Calculated properties

Task: estimate the DFT-r2SCAN result for M'-YTaO4.
Answer: r2SCAN phonon thermal conductivity in the a direction at 300 K from Boltzmann transport theory 7.15 W m-1 K-1, lattice thermal conductivity along the b axis at 300 K (BTE, r2SCAN) 4.73 W m-1 K-1, c-axis phonon thermal conductivity κ_ph at T = 300 K (Boltzmann transport equation, r²SCAN meta-GGA) 7.65 W m-1 K-1, r2SCAN BTE mean free path Λ_50 at 50% thermal conductivity accumulation at 300 K 22.6 nm, average lattice thermal conductivity κ_L at 300 K without isotope scattering (Boltzmann transport equation, r2SCAN) 6.54 W m-1 K-1 and fractional four-phonon contribution to the inverse lifetime of heat-carrying phonons at 300 K from Boltzmann transport theory at the r2SCAN level 4.2 %

Measurements on GeO2 (P42/mnm) find a thermal conductivity of 52.9 W/(m K) (film, 1100 nm, along c, 300 K, time-domain thermoreflectance).
Task: estimate the DFT-r2SCAN result for rutile GeO2 (P42/mnm).
Answer: r2SCAN phonon thermal conductivity in the a direction at 300 K from Boltzmann transport theory 39.02 W m-1 K-1, lattice thermal conductivity along the b axis at 300 K (BTE, r2SCAN) 39.02 W m-1 K-1, c-axis phonon thermal conductivity κ_ph at T = 300 K (Boltzmann transport equation, r²SCAN meta-GGA) 62.30 W m-1 K-1, r2SCAN BTE mean free path Λ_50 at 50% thermal conductivity accumulation at 300 K 62.0 nm, average lattice thermal conductivity κ_L at 300 K without isotope scattering (Boltzmann transport equation, r2SCAN) 49.36 W m-1 K-1 and fractional four-phonon contribution to the inverse lifetime of heat-carrying phonons at 300 K from Boltzmann transport theory at the r2SCAN level 2.0 %